First-principles data

We ran HSE06@PBE on ZnTe and found that its theoretical lowest direct band-gap energy E_dir is 2.377 eV. Measurements on it find a band gap of 2.2 eV (cubic, 298 K).

We ran PBEsol on TlAlZr2O6 (space group Amm2) and found that its atomic volume is 17.8 A^3/atom.

We ran r²SCAN+D4 on trigonal Al4Te2SeS (space group P3m1, No. 156) and found that its atomic volume is 27.4 A^3/atom.

We ran rev-vdW-DF2 on monoclinic GaInSeTe (space group Cm, No. 8) and found that its formation energy per atom is -0.35 eV atom⁻¹.

When Zr2FeCu3 (space group R-3m) (on the lattice of Zr2FePt3) is calculated with optB88-vdW, the magnetization M is 0.11 μB/atom.

When hexagonal VTa2N3 (space group P-6, No. 174) is calculated with revPBE (remark: doubtful), the average DOS within approximately ±0.2 eV of the Fermi level is 0.185 states/eV per atom.

We ran PBE0 on triclinic Sn2SiGeO8 (space group P1, No. 1) (ε_biax = +1.6% in the (010) plane) and found that its theoretical lowest direct band-gap energy E_dir is 4.967 eV.

When orthorhombic Ta2O5 (space group Cmmm, No. 65) (ε_biax = +1% in the (100) plane) is calculated with PBE+rVV10L, the m_h* (harmonic average over directions) is 2.211 m₀.

We ran PET-OMAD-S+D3(BJ) (machine-learned potential) on zinc-blende BP (space group F-43m) and found that its hardness (Vickers, empirical estimate) is 20.66 GPa, its polycrystalline longitudinal sound velocity is 10.64 km s⁻¹, its polycrystalline shear wave velocity is 6.669 km s⁻¹ and its θ_D from elastic constants is 975.0 K. Experimentally, it has a Knoop hardness of 32 GPa and a Debye temperature of 1025 K (zincblende).

We ran PBE+D3(BJ) on monoclinic Sn2WNbS8 (space group Cm, No. 8) and found that its average DOS within approximately ±0.4 eV of the Fermi level is 0.367 states/eV per atom.

We ran PBE0@PBE on orthorhombic TaSbO5 (space group Cmmm, No. 65) and found that its theoretical energy gap is 3.37 eV.

When orthorhombic TiSi (space group Cmmm, No. 65) is calculated with PBEsol, the average DOS within approximately ±0.2 eV of the Fermi level is 0.538 states/eV per atom.

We ran PBEsol on a freestanding sheet of MoWS4 (+6% in-plane uniaxial strain perpendicular to the shortest lattice vector, other dimensions fixed) and found that its IP is 5.71 eV.

When cubic Zn3Mn (space group Pm-3m, No. 221) is calculated with PW91 (remark: not the ground state), the magnetization M is 0.66 μB/atom.

When In4TeSe2S (space group P3m1) (P3m1 order with 12% unlike pairs) is calculated with r²SCAN+D3(BJ)-ATM (remark: doubtful: it includes the strain energy of another functional's geometry), the energy relative to the P3m1 ordering with 25% unlike pairs is 0.290 meV per atom.

We ran PBE on kesterite SnZnCu2S4 (uniaxial [001] strain of +1.5%) and found that its atomic volume is 20.8 A^3/atom. Experimentally, unstrained SnZnCu2S4 (I-4) has a volume of 20.02 Å³/atom (293 K, diffraction).

When orthorhombic Ga2MgGeN4 (space group Pmm2, No. 25) (ε_biax = -1% in the (001) plane) is calculated with PBEsol, the maximum first-shell bond length around nitrogen is 2.085 Å and the strain component in the direction normal to (001) is 1.147 %.

We ran LDA on monoclinic GeSi3 (space group Cm, No. 8) (uniaxial [100] strain of +0.5%) and found that its m_h* (harmonic average over directions) is 0.182 m₀.

When Ta3Cu (space group Pm-3m) is calculated with r2SCAN, the average DOS within approximately ±0.2 eV of the Fermi level is 1.072 states/eV per atom and the average electron speed at the Fermi level is 3.708 10⁵ m/s.

When a freestanding sheet of MoWTe4 (-1.2% in-plane biaxial strain) is calculated with PBE, the electron affinity is 3.66 eV.

We ran PET-OMat-S (machine-learned potential) on monoclinic Al5CuCo (space group Cm, No. 8) (ε_biax = -1% in the (010) plane) and found that its ΔE vs. the undeformed cell is 1.322 meV per atom and its mean in-plane normal stress in the tension-positive convention is -1.465 GPa.

When monoclinic CoK2O2 (space group P21/c, No. 14) is calculated with PBE+U, the highest spin moment of any atom is 2.500 μ_B.

We ran optB88-vdW on orthorhombic Al2LiNaS4 (space group C2221, No. 20) and found that its formation energy per atom is -1.47 eV atom⁻¹.

We ran PBE+U on tetragonal Al2Ga6OsEu2 (space group P4/mmm, No. 123) and found that its magnetization M is 0.00 μB/atom.

We ran PET-MAD-S 1.6 (machine-learned potential) on orthorhombic Ti2Pt (space group Immm, No. 71) and found that its atomic volume is 16.6 A^3/atom.

We ran r2SCAN on a freestanding sheet of Bi4Se3Te3 (remark: doubtful) and found that its electron affinity is 4.55 eV.

When orthorhombic AlGaN2 (space group Pmn21, No. 31) is calculated with PBE, the CBM effective mass is 0.23 m₀.

When LiHN2O6 (space group R32) is calculated with PBE+D3, the formation energy per atom is 0.91 eV atom⁻¹.

When monoclinic Ru2NbZrSi2 (space group Pm, No. 6) (P = 6 GPa) is calculated with r2SCAN, the average DOS within approximately ±0.4 eV of the Fermi level is 0.559 states/eV per atom.

When Hg2ZnSe3 (space group P3m1) is calculated with MACE-MPA-0 (machine-learned potential), the formation energy per atom is -0.35 eV atom⁻¹.

When rhombohedral GeTe is calculated with PBEsol (remark: doubtful: the gap is so narrow that the bands may be inverted), the CBM effective mass is 0.11 m₀.

When a freestanding sheet of LaNdBr4 (+3% in-plane biaxial strain) is calculated with PET-OMat-S (machine-learned potential), the ΔE vs. the undeformed cell is 16.81 meV per atom and the average in-plane stress (tensile positive) is 1.853 N/m.